Relaxed structures from a DFT study of H on Sb's site in InSb (F-43m)

They can include metastable forms and reference structures, such as a clean host or a free molecule. Learned potentials proposed many of the starting structures, and made any amorphous part.

A periodic cell (HIn27Sb26), relaxed in r2SCAN+rVV10 with forces of up to 0.10 eV/Å left:
54
Lattice="9.7811 0 -9.7811 0 9.7811 -9.7811 9.7811 9.7811 0" pbc="T T T"
H 11.029 10.535 -18.387
Sb 17.955 17.9 -17.943
Sb 14.742 14.655 -17.837
In 12.512 10.391 -16.656
In 13.068 16.318 -16.273
In 16.316 19.527 -16.329
In 9.79 6.53 -16.247
In 9.897 13.019 -16.161
Sb 11.435 8.302 -14.793
Sb 14.615 11.232 -14.737
Sb 8.175 11.345 -14.663
Sb 17.945 14.643 -14.649
Sb 11.528 14.656 -14.592
Sb 14.724 17.914 -14.643
In 13.028 6.623 -13.139
In 6.553 6.483 -12.996
In 9.8 9.72 -12.992
In 13.19 12.961 -13.026
Sb 11.395 4.924 -11.457
Sb 14.68 8.134 -11.414
Sb 17.998 11.35 -11.368
Sb 4.916 11.355 -11.448
Sb 11.43 11.418 -11.42
Sb 8.151 14.644 -11.421
Sb 14.726 14.64 -11.352
Sb 11.421 17.87 -11.434
Sb 8.152 8.121 -11.345
In 3.339 6.561 -9.758
In 13.063 9.791 -9.792
In 9.827 13.061 -9.777
In 6.535 16.294 -9.788
In 6.61 3.237 -9.749
In 9.805 6.506 -9.721
In 0.09 9.743 -9.75
In 6.519 9.767 -9.717
Sb 8.182 11.428 -8.155
Sb 14.699 11.406 -8.153
Sb 11.425 14.72 -8.155
Sb 8.23 4.838 -8.073
Sb 11.455 8.151 -8.14
Sb 4.71 8.37 -8.073
In 6.442 6.617 -6.576
In 13.041 13.049 -6.559
In 9.793 9.773 -6.533
In 6.532 12.933 -6.418
Sb 4.876 4.917 -4.934
Sb 8.159 8.135 -4.915
Sb 11.433 11.404 -4.914
In 6.522 3.29 -3.317
In 9.764 6.501 -3.278
In 13.016 9.738 -3.285
In 9.79 12.989 -3.257
In 6.555 9.777 -3.247
In 3.495 3.485 -0.185

A periodic cell (HIn27Sb26), relaxed in r2SCAN+rVV10:
54
Lattice="9.7811 0 -9.7811 0 9.7811 -9.7811 9.7811 9.7811 0" pbc="T T T"
In 16.305 16.305 -19.54
In 12.937 12.493 -19.039
H 10.884 11.099 -18.889
Sb 17.981 17.991 -17.961
Sb 14.664 14.584 -17.946
In 13.007 10.327 -16.674
In 9.853 6.641 -16.273
In 13.123 16.29 -16.32
In 16.377 13.124 -16.228
Sb 11.556 8.369 -14.827
Sb 14.719 11.436 -14.679
Sb 14.725 17.916 -14.662
Sb 8.093 11.377 -14.575
Sb 11.504 14.693 -14.61
Sb 18.058 14.732 -14.637
In 6.604 6.541 -13.022
In 12.989 6.536 -13.037
In 3.292 9.753 -13.041
In 9.889 9.786 -13.048
In 13.128 13.022 -12.987
In 9.782 16.31 -13.007
In 9.847 3.315 -12.943
Sb 17.862 11.42 -11.49
Sb 8.311 8.101 -11.405
Sb 14.656 8.13 -11.399
Sb 11.442 11.44 -11.369
Sb 8.159 14.663 -11.38
Sb 14.704 14.735 -11.391
Sb 11.403 17.951 -11.403
Sb 4.869 11.331 -11.3
Sb 11.609 4.662 -11.182
In 9.773 0.12 -9.857
In 9.924 6.434 -9.775
In 3.286 6.581 -9.763
In 6.645 9.718 -9.795
In 13.044 9.766 -9.756
In 16.269 13.007 -9.798
In 9.804 13.057 -9.726
Sb 8.116 4.906 -8.196
Sb 11.432 8.141 -8.104
Sb 4.878 8.26 -8.144
Sb 8.161 11.426 -8.116
Sb 14.648 11.42 -8.129
Sb 11.429 14.728 -8.135
In 6.466 6.567 -6.516
In 9.804 9.805 -6.496
In 16.309 9.785 -6.546
In 13.005 13.046 -6.502
In 9.531 3.531 -6.219
Sb 4.861 4.896 -4.878
Sb 8.168 8.129 -4.899
Sb 11.417 11.415 -4.835
In 6.491 9.731 -3.294
In 6.425 3.294 -3.154

A periodic cell (HIn27Sb26, charge -2), relaxed in r2SCAN+rVV10 with forces of up to 0.17 eV/Å left:
54
Lattice="9.7811 0 -9.7811 0 9.7811 -9.7811 9.7811 9.7811 0" pbc="T T T"
In 16.256 16.247 -19.466
In 10.369 10.024 -19.065
Sb 14.544 14.522 -17.959
Sb 17.965 17.956 -18.003
In 12.283 10.239 -16.667
In 16.153 12.895 -16.261
In 13.025 16.222 -16.278
In 19.44 16.274 -16.275
In 16.327 19.467 -16.296
In 10.195 12.748 -16.241
Sb 11.329 8.214 -14.768
Sb 14.494 11.142 -14.782
Sb 8.192 11.353 -14.682
Sb 17.856 14.536 -14.686
Sb 14.686 17.845 -14.66
Sb 11.44 14.652 -14.55
In 13.069 6.683 -13.165
In 13.149 12.947 -13.052
In 9.729 9.688 -12.973
In 16.355 9.892 -12.982
In 19.511 12.968 -12.984
In 16.297 16.195 -13.005
In 13.065 19.505 -13.044
In 9.806 16.361 -12.944
Sb 11.392 5.022 -11.593
Sb 4.909 11.442 -11.475
Sb 14.728 8.142 -11.401
Sb 11.413 11.37 -11.411
Sb 8.155 14.674 -11.366
Sb 8.079 8.08 -11.326
Sb 14.737 14.547 -11.318
Sb 11.447 17.977 -11.321
Sb 18.166 11.214 -11.208
In 3.351 6.534 -9.768
In 6.448 9.787 -9.751
In 13.069 9.759 -9.77
In 9.815 13.027 -9.76
In 6.698 3.174 -9.732
In 9.781 6.449 -9.749
H 11.514 2.142 -9.481
Sb 11.425 8.113 -8.14
Sb 4.73 8.329 -8.051
Sb 8.143 11.399 -8.142
Sb 14.711 11.384 -8.125
Sb 11.406 14.712 -8.139
Sb 8.353 4.717 -8.006
In 6.542 6.585 -6.577
In 9.793 9.764 -6.509
In 13.036 13.038 -6.542
Sb 4.905 4.928 -4.948
Sb 8.163 8.155 -4.852
Sb 11.428 11.399 -4.877
In 6.575 3.321 -3.317
In 3.097 3.277 -0.184

A periodic cell (HIn27Sb26, charge -1, atomic moments summing to 0.5 μB), relaxed in r2SCAN+rVV10 with forces of up to 0.17 eV/Å left:
54
Lattice="9.7811 0 -9.7811 0 9.7811 -9.7811 9.7811 9.7811 0" pbc="T T T"
In 16.302 16.287 -19.495
H 11.609 11.755 -19.288
In 10.28 10.111 -19.118
Sb 14.579 14.519 -17.984
Sb 17.986 17.982 -17.926
In 12.348 10.28 -16.583
In 13.022 16.203 -16.316
In 16.275 19.508 -16.287
In 10.078 12.735 -16.243
In 19.495 16.283 -16.241
Sb 14.534 11.205 -14.764
Sb 11.372 8.201 -14.714
Sb 17.867 14.555 -14.677
Sb 14.662 17.825 -14.679
Sb 8.173 11.306 -14.639
Sb 11.434 14.62 -14.595
In 16.35 9.862 -13.007
In 13.138 12.968 -13.038
In 19.522 12.971 -13.005
In 16.297 16.217 -13.018
In 9.81 16.363 -12.981
In 13.064 19.491 -13.046
In 9.744 9.664 -12.937
Sb 11.404 4.945 -11.532
Sb 4.956 11.401 -11.507
Sb 14.716 8.148 -11.395
Sb 11.409 11.379 -11.408
Sb 8.175 14.682 -11.378
Sb 8.09 8.049 -11.31
Sb 14.706 14.597 -11.334
Sb 11.417 18 -11.303
Sb 18.091 11.268 -11.246
In 3.316 6.553 -9.761
In 13.056 9.768 -9.771
In 9.815 13.034 -9.759
In 6.639 3.212 -9.745
In 9.795 6.425 -9.737
In 6.472 9.777 -9.749
Sb 11.426 8.108 -8.15
Sb 8.159 11.392 -8.151
Sb 4.7 8.359 -8.066
Sb 14.679 11.404 -8.132
Sb 11.402 14.71 -8.132
Sb 8.307 4.728 -8.021
In 6.502 6.612 -6.583
In 9.811 9.771 -6.522
In 6.421 12.922 -6.502
In 13.024 13.047 -6.526
Sb 4.905 4.924 -4.947
Sb 8.166 8.156 -4.883
Sb 11.435 11.388 -4.874
In 6.591 3.338 -3.327
In 3.296 6.624 -3.333
In 3.154 3.182 -0.182
